RhCoAl2 (#123), (1 1 0) surface, 6.2 Å thick; PBE; net magnetic moment μ: 0.09 μ_B/atom
Fe3Co, (010) film, about 8 Å thick ({110} on the underlying cubic axes), with Pd for the outermost Co; rVV10; net magnetic moment μ: 2.18 μ_B/atom
WNbVMoO10 (Pmm2); PBEsol; net magnetic moment μ: 0.04 μ_B/atom
Fe3Co2Pt (P2/m); PBEsol; net magnetic moment μ: 2.03 μ_B/atom
O3-KCrS2, (11-20) surface, 7.2 Å thick; PW91; net magnetic moment μ: 0.75 μ_B/atom
NiFe (#51), (0 0 1) surface, 12.9 Å thick; PBEsol; net magnetic moment μ: 1.62 μ_B/atom
Heusler MnNi2Sb; r2SCAN+rVV10; net magnetic moment μ: 1.05 μ_B/atom [experimental value: saturation moment per atom = 0.805 μB (low-temperature magnetization)]
FeNiB2 (Amm2), (010) surface, 5.7 Å film; PBEsol; net magnetic moment μ: 0.21 μ_B/atom
MnPtSb (#216), (1 1 0) surface, 4.4 Å thick; PBE; net magnetic moment μ: 1.39 μ_B/atom
Pt2Mo-type VNi2, (0 1 0) surface, 5.3 Å thick; PBE; net magnetic moment μ: 0.32 μ_B/atom
RbFe2As2 (#139); PBE; net magnetic moment μ: 0.33 μ_B/atom
CoO, (001) film, around 12 Å in thickness; LDA (remark: not the ground state); net magnetic moment μ: 1.38 μ_B/atom
Fe2PtPd (#47); PBE; net magnetic moment μ: 1.65 μ_B/atom
HfZrV2S8, sheet; PW91; net magnetic moment μ: 0.17 μ_B/atom
Fe6Sn3Si2Ge (#187); PBEsol; net magnetic moment μ: 0.65 μ_B/atom
CoAs (Pnma), (010) surface, 5.2 Å film; PBE; net magnetic moment μ: 0.17 μ_B/atom
Fe3Pt, (111) film, around 9 Å in thickness; PBE; net magnetic moment μ: 2.20 μ_B/atom
MnFeGe2 (#4); PBE; net magnetic moment μ: 0.76 μ_B/atom
VPtSi (#216); SCAN; net magnetic moment μ: 0.33 μ_B/atom
LaNi4Pt (Cmmm); r2SCAN; net magnetic moment μ: 0.30 μ_B/atom
MnS2 (#62); PBEsol (remark: not the ground state); net magnetic moment μ: 0.84 μ_B/atom
HfVS4 (#13); PBE+D3(BJ); net magnetic moment μ: 0.17 μ_B/atom
CoAl (#12), (0 1 0) surface, 3.9 Å thick; PBE; net magnetic moment μ: 0.55 μ_B/atom
TiAl3O6 (R3); PBE; net magnetic moment μ: 0.10 μ_B/atom